Simulation summary

hybrid DFT (HSE06) predicts that cubic BaSi<sub>2</sub> has a lattice constant a of 6.711 Å, a density of 4.252 g/cm³, a mean distance to the nearest neighbour of 2.754 Å, a shortest distance from Ba to its first shell of neighbours of 3.378 Å and a longest distance from Ba to its first shell of neighbours of 3.408 Å. Experimentally, BaSi2 (P4332) has a = 6.715 Å. Experimentally, BaSi2 (orthorhombic BaSi2 type, Pnma) has a density of 3.54 g/cm³.